Calculated properties

formula	symmetry	case	method	remark	result	experiment
L12 ScPd3	Pm-3m	-	PBEsol	-	volume 15.3 Å³ per atom	volume = 15.79 Å³/atom (diffraction)
GaAlO3	R-3	-0.8% biaxial strain in the (0001) plane	PET-MAD-S 1.6+D3(BJ) (machine-learned potential)	-	energy relative to the unstrained cell 1.947 meV/atom; mean in-plane stress, positive in tension -4.374 GPa	-
BaSr$_2$Zr$_3$O$_9$	#164	keeping the BaSr$_2$Ti$_3$O$_9$ lattice	HSE06	-	calculated smallest direct gap 5.215 eV	-
rutile GeO$_2$	-	+2.4% biaxial strain in (001), no Poisson relaxation	GW (G0W0@PBE)	-	calculated smallest direct gap 3.009 eV	unstrained GeO2 (rutile, P42/mnm): band gap = 4.68 eV (10 K, optical absorption)
Rb	#229	-	PBE+D4	-	volume 86.6 Å³ per atom	volume = 88.23 Å³/atom (77 K, diffraction)
ordered Na$_{0.5}$Li$_{0.5}$WO$_2$	#12	uniaxial strain ε = +3% along [010]	PBEsol	doubtful	energy relative to the unstrained cell 9.590 meV/atom	-
Au8O3S	P-42m	-0.8% biaxial strain in the (001) plane	PW91	-	hole mass (harmonic mean over directions) 0.268 m_e	-
Y$_2$Sc$_2$Al$_3$N$_7$	#166	-	PBE	-	hole mass (harmonic mean over directions) 0.417 m_e	-
W4S5Se3	P3m1	-	PBE+D3(BJ)	-	formation energy -0.79 eV per atom	-
Ag	Fm-3m	-	CHGNet 0.3.0 (machine-learned potential)	-	bulk modulus 74 GPa	bulk modulus = 105 GPa
Tl4Cl7	R-3m	at 4 GPa	r2SCAN	-	calculated band gap 1.88 eV	-
Al$_3$Se$_2$S	-	isolated sheet	r2SCAN+D3(BJ)	-	ionization energy 6.13 eV	-
ordered Cd$_{0.5}$Hg$_{0.5}$S$_{0.5}$Se$_{0.5}$	#156	-	MACE-MPA-0 (machine-learned potential)	-	volume 28.6 Å³ per atom	-
Heusler LuCu$_2$In	#225	under an applied pressure of 15 GPa	PBEsol	-	volume 15.0 Å³ per atom	LuCu2In (Fm-3m) at ambient pressure: volume = 17.24 Å³/atom (diffraction)
PdAuSn$_8$	#21	(001) in-plane biaxial strain of +1%	PBEsol	-	density of states within about 0.2 eV of the Fermi level 0.438 states/eV per atom	-
RbNa5S6	Amm2	-	LDA	-	lattice constant a 5.217 Å; lattice constant b 13.31 Å; lattice constant c 7.815 Å; density 2.403 g/cm³; mean distance to the nearest neighbour 2.487 Å; shortest distance from S to its first shell of neighbours 2.116 Å	-
rock-salt GeSe	Fm-3m	at 2 GPa	r2SCAN+rVV10	-	volume 21.3 Å³ per atom	GeSe (Pnma) at ambient pressure: volume = 22.57 Å³/atom (diffraction)
TiMo	#166	-	PBEsol	-	formation energy 0.17 eV per atom	-
ordered MgZr$_{0.5}$Ti$_{0.5}$O$_3$	#225	-	HSE06	-	calculated smallest direct gap 2.496 eV	-
FeCoNi2	Cm	+3% biaxial strain in the (001) plane	LDA	-	magnetic moment 1.32 μB per atom	-
TaSi2	Fddd	-	PBE	doubtful: it includes the strain energy of another functional's geometry	formation energy -0.44 eV per atom	TaSi2 (P6222): formation enthalpy = -116 kJ/mol (298.15 K)
HfSnSi$_2$O$_8$	#119	-	LAK	-	formation energy -2.98 eV per atom	-
NbVSe$_5$	#8	-	PBEsol	-	mean distance from the Se site to its first shell of neighbours 2.466 Å	-
ordered Ba$_{0.5}$Sr$_{0.5}$HfO$_3$	#225	-	SevenNet-l3i5 (machine-learned potential)	without LO-TO splitting	highest zone-center phonon 812 cm⁻¹	-
ScNbNi2	Pm	-	PBE	-	shortest distance from Ni to its first shell of neighbours 2.619 Å; longest distance from Ni to its first shell of neighbours 3.053 Å	-
HfSnS2Se2	-	sheet	vdW-DF-cx	-	calculated band gap 0.00 eV	-
Ti$_2$TaMoSe$_8$	#25	(010) in-plane biaxial strain of +1.2%	PBEsol	-	density of states within about 0.4 eV of the Fermi level 0.493 states/eV per atom	-
GaAl3N4	P-43m	-	GW (G0W0@PBE)	-	calculated smallest direct gap 4.756 eV	Al0.75Ga0.25N (alloy, wurtzite, P63mc): band gap = 5.25 eV (film, 300 K, deep-UV photoluminescence)
Ba2SrZr3O9	P-3m1	-	RPBE	-	calculated band gap 3.09 eV	-
Pb$_2$ZrGeO$_6$	#38	-	PBEsol	-	calculated smallest direct gap 2.392 eV	-
Mg2SnBr6	-	sheet, +3% biaxial strain in its plane	HSE06@PBE	-	ionization energy 7.15 eV	-
Mo$_3$Cr$_3$Ga$_2$	#155	-	PBE	-	volume 13.9 Å³ per atom	-